DFT results

| Compound | Symmetry | Case | Theory | Remark | Result | measured |
|---|---|---|---|---|---|---|
| Au2NiPd3 | P4/mmm | spins ferromagnetic | WC | - | magnetic moment 0.2 μB/atom | - |
| CoPtNi6 | P-6m2 | - | DFT-HSE06 | doubtful: the cell isn't fully relaxed | formation energy -0.1 eV/atom | - |
| Sn3Cu2Ag2Pd5 | Imm2 | -2.4% uniaxial strain along [001] | DFT-r2SCAN | - | lattice constant a 4.015 Å; lattice constant b 12.13 Å; lattice constant c 8.005 Å; density 10.49 g/cm³; mean distance to the nearest neighbour 2.734 Å; shortest distance from Ag to its first shell of neighbours 2.750 Å | - |
| LiGaSe2 | P4/nmm | Pccm order with 0% unlike pairs | HSE06+D3(BJ) | - | theoretical band gap 0.0 eV | LiGaSe2 (Pna21): band gap 3.13 eV (295 K, optical transmittance) |